compound, space group, case, method, remark, highest zone-center phonon [cm⁻¹], experiment
FeSi-type RuSi, P2₁3, (111) in-plane biaxial strain of -2%, GAM, without LO-TO splitting, 501, -
t-ZrO₂, -, "+4.5% shear, axes [100] and [001]", r2SCAN, without LO-TO splitting, 649, "unstrained ZrO2 (tetragonal, P42/nmc): highest zone-centre phonon = 648 cm⁻¹ (powder, Raman spectroscopy)"
SrNiP, P6̄m2, with the lattice vectors of SrPtP, PBEsol, without LO-TO splitting, 237, -
ordered InP₀.₄As₀.₆, Cm, at p = 6 GPa, PBEsol, without LO-TO splitting, 351, -
LaLuO3, Pnma, "+2% biaxial strain in the (001) plane, other dimensions held", PBEsol, without LO-TO splitting, 589, -
Ni2Al, Cmc21, -, HISS, without LO-TO splitting, 357, -
YAuAgIn, F-43m, -, PET-OMat-S (machine-learned potential), without LO-TO splitting, 143, -
Cu2HgSnS4, I-42m, -1.6% uniaxial strain along [100], PBEsol, without LO-TO splitting, 338, -